Simulation summary

## rutile-type silicon dioxide, under 1.5 GPa pressure
PBE results
mean atomic volume: 8 Å³ per atom
experimental value: SiO2 (P42/mnm) at ambient pressure: volume 7.75 Å³/atom (diffraction)

## Cu2Co3 (Immm)
MEAM (force field) results
mean atomic volume: 12 Å³ per atom

## Sr3O2Se (P-3m1)
r2SCAN results
mean atomic volume: 21 Å³ per atom

## ordered Ta0.5Nb0.5C (P-6)
r2SCAN+rVV10+SOC results
mean atomic volume: 12 Å³ per atom

## calcite-type aluminum orthoborate, under biaxial strain of +1.5% in the (0001) plane
PBEsol results
mean atomic volume: 8 Å³ per atom
experimental value: unstrained AlBO3 (R-3c): volume 7.91 Å³/atom (diffraction)

## hexagonal close-packed tin
GFN1-xTB (tight binding) results
mean atomic volume: 20 Å³ per atom
experimental value: Sn (I41/amd): volume 27.05 Å³/atom (diffraction)

## AlTa8TiC6 (P-6m2)
PBEsol results
mean atomic volume: 13 Å³ per atom

## Pb2TiHfO6 (Amm2), at 1.5 GPa
PBE results
mean atomic volume: 14 Å³ per atom